First-principles data

Mg5In2 (#12), Ga-for-In substitution (site 2 of 2), 12.5% Ga doping by LDA => density of electronic states g(E) within roughly 0.4 eV on either side of the Fermi level 0.343 states/eV per atom
InGa4As2P3 (#1) by PBEsol => conduction-band effective mass 0.06 m0
Pd4Se (001) surface (#114), 8.5 Å thick by PBEsol => surface energy γ 1.45 J/m^2
macedonite (PbTiO3), neutral interstitial Li atom, 30-atom supercell, referenced to the pure elements by PBEsol => formation energy E_f -0.11 eV
GaAlN2 (P3m1), Si substituting for Al (site 2 of 2), under +1.6% of biaxial strain in the (0001) plane, 1 in 8 by PBEsol => theoretical width of the largest electronic gap close to E_F 2.421 eV, theoretical energy gap between occupied and unoccupied states 0.000 eV
TaNbV2P4 (#8) by SevenNet-l3i5 (machine-learned potential) => formation energy -0.83 eV/atom
theta-TaN (P-6m2), (11-20) surface, 7.3 Å film by optB86b-vdW => theoretical bandgap 0.00 eV; vs measured: bulk TaN (ε, hexagonal, P-62m): band gap = 0 eV (a metal, no gap)
Li2PbGeS4 (I-42m) by r2SCAN => unit-cell edge length a 6.515 angstrom, lattice parameter c 7.874 angstrom; vs measured: a = 6.522, c = 7.76 Å
InGaSe2, freestanding sheet by PBE => orientationally averaged effective hole mass (harmonic average) 2.700 m0
InSb, thin film exposing the (110) face, thickness of about 9 Å, with substitution of the outermost Sb by As by r2SCAN => theoretical smallest valence-to-conduction band gap at the same k-point 0.800 eV
Li2Pt3B (001) surface (#212), 10.1 Å thick by BLYP => vacuum work function 3.85 eV
InAlO3 (#155), neutral In vacancy, 40-atom supercell, referenced to the pure elements by SevenNet-0 (machine-learned potential) => formation energy E_f 6.58 eV
Hf2CN (Pmmn), (010) surface, 9.2 Å film by PBE => vacuum work function 2.74 eV
TiO2 (#152), P-for-O substitution, 1 of 18 replaced by PBEsol => total magnetic moment per cell 1 μ_B, max. atomic spin moment m_s 0.334 μ_B
HfZrTiN3 (#5), C-for-N substitution (site 2 of 3), 1 of 15 replaced by LDA => density of electronic states g(E) within roughly 0.4 eV on either side of the Fermi level 0.379 states/eV per atom
MgCdPb2O4 (I4mm) by r²SCAN+rVV10 (remark: doubtful: the cell and its end members may not have kept one structure) => mixing enthalpy with respect to P4mm CdPbO2 and P4mm MgPbO2 40.26 meV atom⁻¹
Mg3ZnSi4O12 (#5) by PBEsol => cell volume per atom 14.1 Å³ per atom
Sr2CuO4 (001) surface (#139), 18.1 Å thick by PBE (remark: doubtful) => density of electronic states g(E) within roughly 0.2 eV on either side of the Fermi level 0.302 states/eV per atom
Sc2AlRu (P4/mmm) by PBEsol => cell volume per atom 17.2 Å³ per atom
Na (001) surface (#223), 4.1 Å thick by PW91 (remark: doubtful: it includes the strain energy of another functional's geometry) => surface energy γ 0.24 J/m^2; vs measured: Na (Im-3m): mean surface energy = 0.28 J/m²
Mo4FeCoB4 (#83), Ga-for-B substitution, 12.5% Ga doping by PBE => unit-cell edge length a 5.792 angstrom, lattice parameter c 3.268 angstrom, mean distance between the dopant and the closest atom 2.130 angstrom, ΔV/V (per-atom volumes) 5.192 %
MgZnO2 (#156), neutral O vacancy (next to 1 Mg and 3 Zn), biaxially strained by -4.5% in the (0001) plane, cell of 36 atoms by HSE06@PBE => theoretical width of the largest electronic gap close to E_F 3.487 eV, theoretical energy gap between occupied and unoccupied states 3.487 eV; vs measured: Mg0.5Zn0.5O (alloy): band gap = 4.5 eV (film, metastable solid solution)
cubic SrF2 (Fm-3m), (110) surface, 6.1 Å film by PBEsol => E_vac − E_CBM 0.92 eV
Li4CdP2 (R-3m), (11-20) surface, 8.7 Å film by PBE+D3(BJ) => E_vac − E_CBM 3.18 eV